First-principles data

Hf₃ZrNb₂V₂N₈ (P1)
functional: r²SCAN
average distance between Zr and its 6 nearest neighbours: 2.239 angstrom

Zr3Ir2PdAl3, (10-10) film, about 12 Å thick (on the ordered crystal's own axes)
functional: r²SCAN
electronic DOS in a window of about ±0.2 eV centered on the Fermi energy: 0.627 states/eV per atom

Rb2NaIrBr6 (P-3m1)
functional: r²SCAN
CBM effective mass: 1.01 m₀

SrCuInSe₃ (P2₁/m), (010) facet, 8.1 Å thick film
functional: r²SCAN
computed direct band gap: 1.619 eV

rhombohedral nickel subsulfide
functional: LDA
V/N: 12.5 Å^3/atom
experimental value: volume 13.60 Å³/atom (diffraction)

WSSe (Pmma), Seᵢ (q = 0) defect, 24-atom supercell, referenced to the pure elements
functional: r²SCAN+D3(BJ)
remark: doubtful: the cells may differ in a second way, such as a distortion that only some of them made, so their differences needn't come from the stated change
defect formation energy: 3.00 eV

ScPt₅P (P4/mmm), V_Pt (q = 0) defect (12-fold site), 28-atom supercell, referenced to the pure elements
functional: r²SCAN+SOC
remark: doubtful: it includes the strain energy of another functional's geometry
defect formation energy: 1.56 eV

NbV₅Mo₂ (I4/mmm), v_Nb (q = 0) defect, 32-atom supercell, referenced to the pure elements
functional: GGA-PBEsol
defect formation energy: 2.91 eV